First-principles data

AgCu (space group P4/mmm, No. 123), +1% uniaxial strain parallel to [100]
functional: MN12-SX
density of states N(E) averaged over approximately E_F ± 0.2 eV: 0.230 states/eV per atom

Pt5SnSb (space group P4/mmm, No. 123)
functional: OFR2
density of states N(E) averaged over approximately E_F ± 0.2 eV: 0.425 states/eV per atom

NdIrP (space group I41md, No. 109)
functional: DFT (PBEsol)
density of states N(E) averaged over approximately E_F ± 0.2 eV: 2.054 states/eV per atom
spin polarization around the Fermi energy: 72.81 %
maximum spin magnetic moment on a single atom: 2.942 μ_B

MoCoSi (space group P4/nmm, No. 129)
functional: PBEsol+SOC
density of states N(E) averaged over approximately E_F ± 0.2 eV: 0.661 states/eV per atom

TaB (space group Pnma, No. 62)
functional: optB88-vdW
density of states N(E) averaged over approximately E_F ± 0.2 eV: 0.199 states/eV per atom

PbHgS2 (space group P4/mmm, No. 123), using the PbCdS2 cell parameters
functional: DFT (LDA)
density of states N(E) averaged over approximately E_F ± 0.2 eV: 0.225 states/eV per atom
avg. Fermi velocity v_F: 7.571 10⁵ m/s

CoNi (space group C2/m, No. 12)
functional: hybrid DFT (HSE06)
density of states N(E) averaged over approximately E_F ± 0.2 eV: 0.421 states/eV per atom
spin polarization around the Fermi energy: -48.94 %
maximum spin magnetic moment on a single atom: 2.173 μ_B
experiment: CoNi (alloy, Fm-3m): ordered moment = 1.8 μB (for Co, neutron diffuse scattering)

Ti5Mo3 (space group P4/mmm, No. 123)
functional: DFT (r2SCAN)
density of states N(E) averaged over approximately E_F ± 0.2 eV: 1.508 states/eV per atom

TaNbSn4 (space group I422, No. 97), (110) biaxial strain, ε = +3%
functional: DFT (PBEsol)
density of states N(E) averaged over approximately E_F ± 0.2 eV: 0.629 states/eV per atom
E_strain: 26.68 meV/atom
average in-plane stress (tensile positive): 6.054 GPa

LiYbMn2P2 (space group P-3m1, No. 164)
functional: DFT (r2SCAN)
remark: not the ground state; doubtful
density of states N(E) averaged over approximately E_F ± 0.2 eV: 1.266 states/eV per atom
modulus of rigidity (Hill average): 82.84 GPa
polycrystalline Young's modulus (Hill): 202.8 GPa
stiffness matrix element C11: 272.0 GPa
stiffness matrix element C12: 99.90 GPa
stiffness matrix element C13: 44.21 GPa

Ti4AlCN2 (space group P-6m2, No. 187)
functional: DFT (r2SCAN)
density of states N(E) averaged over approximately E_F ± 0.2 eV: 0.398 states/eV per atom

CuAg5 (space group Cmmm, No. 65), (001) biaxial strain, ε = -1.5%
functional: DFT (r2SCAN)
remark: doubtful: the k-mesh, or the interpolation on it, may be too coarse
density of states N(E) averaged over approximately E_F ± 0.2 eV: 0.275 states/eV per atom

TiPtIn (space group P-62m, No. 189)
functional: v2-sregTM
density of states N(E) averaged over approximately E_F ± 0.2 eV: 0.473 states/eV per atom
spin polarization around the Fermi energy: 19.39 %
maximum spin magnetic moment on a single atom: 0.293 μ_B

NaRuFeP2 (space group I-4m2)
functional: SCAN
density of states N(E) averaged over approximately E_F ± 0.2 eV: 0.587 states/eV per atom

URhAl (space group P-62m, No. 189)
functional: LDA+SOC
density of states N(E) averaged over approximately E_F ± 0.2 eV: 1.849 states/eV per atom
maximum spin magnetic moment on a single atom: 1.123 μ_B
maximum on-site orbital magnetic moment (absolute value): 1.410 μ_B
experiment: ordered moment = 0.94 μB (ZrNiAl type, for U, polarized neutron diffraction)

Ni2RhAl4 (space group R-3m, No. 166)
functional: DFT (LDA)
density of states N(E) averaged over approximately E_F ± 0.2 eV: 0.252 states/eV per atom

Pd8AgAu (space group P2/m, No. 10), using the Cu8AgAu cell parameters
functional: r2SCAN+SOC
density of states N(E) averaged over approximately E_F ± 0.2 eV: 1.315 states/eV per atom

Hf5ZrC2P2 (space group Amm2, No. 38), (100) biaxial strain, ε = +3%
functional: AM05
density of states N(E) averaged over approximately E_F ± 0.2 eV: 0.402 states/eV per atom

Au2SnSb (space group P4/mmm, No. 123), -1.6% uniaxial strain parallel to [110]
functional: DFT (r2SCAN)
density of states N(E) averaged over approximately E_F ± 0.2 eV: 0.422 states/eV per atom
avg. Fermi velocity v_F: 12.05 10⁵ m/s
E_strain: 3.290 meV/atom
uniaxial stress σ (positive in tension): -2.970 GPa

B2 NiMn, (001) biaxial strain, ε = +0.5%
functional: DFT (PBEsol)
density of states N(E) averaged over approximately E_F ± 0.2 eV: 0.772 states/eV per atom
avg. Fermi velocity v_F: 3.305 10⁵ m/s
spin polarization around the Fermi energy: -64.67 %
maximum spin magnetic moment on a single atom: 3.419 μ_B
magnetocrystalline anisotropy energy (positive for an easy axis): 0.009 meV/atom
K_MCA (> 0 for an easy axis): 0.121 MJ/m³

Ca2TaHfO6 (space group R3)
functional: AM05
density of states N(E) averaged over approximately E_F ± 0.2 eV: 0.301 states/eV per atom

CdSnZn2Te4 (space group C2/m, No. 12)
functional: BLYP
density of states N(E) averaged over approximately E_F ± 0.2 eV: 0.157 states/eV per atom

Nb6CuAsP (space group P-6, No. 174), (0001) biaxial strain, ε = -1.2%
functional: optB88-vdW
density of states N(E) averaged over approximately E_F ± 0.2 eV: 0.863 states/eV per atom

TaPdTe4 (space group Cm, No. 8)
functional: DFT (LDA)
density of states N(E) averaged over approximately E_F ± 0.2 eV: 0.559 states/eV per atom

Ru7Ni3 (space group P-6m2, No. 187)
functional: DFT (r2SCAN)
density of states N(E) averaged over approximately E_F ± 0.2 eV: 1.008 states/eV per atom

Hf2FeIn (space group P4/mmm, No. 123)
functional: DFT (r2SCAN)
remark: doubtful: it relaxed to a cell whose proportions differ from the given one's by over 8%
density of states N(E) averaged over approximately E_F ± 0.2 eV: 0.404 states/eV per atom
avg. Fermi velocity v_F: 4.061 10⁵ m/s
spin polarization around the Fermi energy: 28.83 %
maximum spin magnetic moment on a single atom: 1.870 μ_B

hexagonal WC
functional: DFT (r2SCAN)
density of states N(E) averaged over approximately E_F ± 0.2 eV: 0.131 states/eV per atom
modulus of rigidity (Hill average): 295.4 GPa
polycrystalline Young's modulus (Hill): 712.5 GPa
stiffness matrix element C11: 735.2 GPa
stiffness matrix element C12: 241.3 GPa
stiffness matrix element C13: 176.5 GPa
experiment: shear modulus = 262 GPa (298 K), Young's modulus = 700 GPa (hexagonal), C11 = 720 GPa (single crystal, ultrasonic pulse-echo), C12 = 254 GPa (single crystal, ultrasonic pulse-echo), C13 = 267 GPa (single crystal)

CaCuAsF (space group P4/nmm, No. 129), using the SrCuAsF cell parameters
functional: HSEsol
density of states N(E) averaged over approximately E_F ± 0.2 eV: 0.332 states/eV per atom

UIn (space group P4/mmm)
functional: hybrid DFT (HSE06)
remark: doubtful: it relaxed to a cell whose proportions differ from the given one's by over 8%
density of states N(E) averaged over approximately E_F ± 0.2 eV: 0.846 states/eV per atom
spin polarization around the Fermi energy: 31.30 %
maximum spin magnetic moment on a single atom: 2.671 μ_B

MnNbS4 (space group P2/m, No. 10), using the NbWS4 cell parameters
functional: r2SCAN+D3(BJ)
density of states N(E) averaged over approximately E_F ± 0.2 eV: 0.460 states/eV per atom
spin polarization around the Fermi energy: 15.26 %
maximum spin magnetic moment on a single atom: 3.037 μ_B

Sc2AsTe (space group R-3m), +3% uniaxial strain along [11-20]
functional: hybrid DFT (HSE06)
density of states N(E) averaged over approximately E_F ± 0.2 eV: 0.393 states/eV per atom
avg. Fermi velocity v_F: 5.523 10⁵ m/s
E_strain: 7.243 meV/atom
uniaxial stress σ (positive in tension): 3.323 GPa

VSiSe (space group P4/nmm), on the lattice of NbSiSe
functional: hybrid DFT (HSE06)
density of states N(E) averaged over approximately E_F ± 0.2 eV: 0.304 states/eV per atom